Ba2BiSbO5 (P21) was studied in HSE, where its heat of formation equals -1.98 eV atom⁻¹.
Within GGA-PBEsol, CuScOTe (P4/nmm, #129) is found to have a volume of 16.4 Å³ per atom.
Pd4Ag3 (I4/mmm) was studied in DFT-LDA, where its computed bandgap energy equals 0.00 eV.
Ru₃LuB (Pm3̄m, #221) was studied in SevenNet-l3i5 (machine-learned potential), where its GH equals 44.31 GPa, its Young's modulus (Voigt–Reuss–Hill average) equals 123.4 GPa, its elastic stiffness constant C11 equals 280.3 GPa, its elastic stiffness constant C12 equals 148.4 GPa, its elastic stiffness constant C44 equals 33.77 GPa and its νH equals 0.393.
Within MS0, TaTi₃N (Pm3̄m, #221) is found to have a volume of 14.4 Å³ per atom.
wurtzite CdTe (P63mc) (at 8 GPa) was studied in Stillinger-Weber (force field) (remark: without LO-TO splitting), where its highest Γ-point phonon frequency equals 202 cm⁻¹. When CdTe (F-43m) at ambient pressure is measured, the highest zone-centre phonon is 141 cm⁻¹ (Raman scattering).
Sb₂Se₅ (Fdd2, #43) was studied in r2SCAN0, where its computed bandgap energy equals 2.67 eV.
Within r²SCAN, Al₂InAs₂Sb (Imm2, #44) is found to have a highest Γ-point phonon frequency of the simulation cell of 356.7 cm⁻¹.
Ag₅Pd (P2/m, #10) was studied in MACE-MPA-0 (machine-learned potential), where its volume equals 17.5 Å³ per atom.
Within r²SCAN, Hf₄AlN₄ (I4/m, #87) (at p = 4 GPa) is found to have a volume of 12.0 Å³ per atom.
SnGeSc₂S₅ (R3m, #160) was studied in optB88-vdW, where its electronic DOS in a window of about ±0.2 eV centered on the Fermi energy equals 0.190 states/eV per atom.
Within HSE, GaIn₃P₃As (Pm, #6) (under biaxial strain of -0.75% in the (001) plane) is found to have a minimum optical phonon frequency ω_min at the Γ point (imaginary modes negative) of 59.10 cm⁻¹.
Al₃CuNiIr (P4mm, #99) was studied in r²SCAN, where its cell parameter a equals 2.944 Å, its lattice constant c equals 8.784 Å, its ρ equals 8.622 g cm⁻³ and its mean nearest-neighbour distance equals 2.529 Å.
Cs3SeO4H (P-43m) was studied in r²SCAN, where its volume equals 25.4 Å³ per atom.
Al₂Os₂NdB (P4/mmm, #123) was studied in r²SCAN, where its electronic DOS in a window of about ±0.2 eV centered on the Fermi energy equals 0.990 states/eV per atom, its degree of spin polarisation around EF equals 65.33 % and its maximum local spin moment equals 3.013 μB.
Within r²SCAN, Y2Ir2Cu (Immm) is found to have an electronic DOS in a window of about ±0.2 eV centered on the Fermi energy of 0.557 states/eV per atom.